{"compound": "orthorhombic RbNb3O2N4", "space_group": "Immm, orthorhombic", "method": "r2SCAN+rVV10", "shear modulus [GPa]": 37, "elastic modulus [GPa]": 95}
{"compound": "monoclinic TlCuPdPtO4", "space_group": "C2/m, monoclinic", "method": "HSE06+D3", "cell volume per atom [Å³ per atom]": 13}
{"compound": "HgAl2Te4", "space_group": "I-4", "method": "DFT-r2SCAN", "cell volume per atom [Å³ per atom]": 33}
{"compound": "cubic Cs2LaInF6", "space_group": "Fm-3m, cubic", "method": "DFT-PBE", "formation energy per atom [eV atom⁻¹]": -3.0}
{"compound": "hexagonal Mo2Re2C3", "space_group": "P63/mmc, hexagonal", "method": "DFT-PBE", "shear modulus [GPa]": 247, "elastic modulus [GPa]": 606}
{"compound": "NaIn4Br5", "space_group": "Amm2", "method": "DFT-HSE06", "calculated Eg [eV]": 1.9}
{"compound": "Na5Au(CO3)3", "space_group": "P-1", "method": "DD-r2SCANH with spin-orbit coupling", "calculated Eg [eV]": 4.0}
{"compound": "tetragonal tungsten bronze K3W5O15", "method": "DFT-r2SCAN", "calculated Eg [eV]": 0.0}
{"compound": "tetragonal Tl2CdSnS4", "space_group": "I-42m, tetragonal", "method": "DFT-r2SCAN", "density ρ [g/cc]": 6.08, "E_hull (compound itself excluded from the hull) [meV atom⁻¹]": 5, "atomization energy per atom [eV atom⁻¹]": 3.12}
{"compound": "MgAl2Se4 spinel", "method": "HSEsol", "calculated Eg [eV]": 2.5}
{"compound": "α-potassamide", "method": "DFT-PBE", "cell volume per atom [Å³ per atom]": 14, "experiment": "volume = 13.86 Å³/atom (diffraction)"}
{"compound": "tetragonal KCaFe4As4", "space_group": "P4/mmm, tetragonal", "method": "r2SCAN+rVV10", "formation energy per atom [eV atom⁻¹]": -0.5}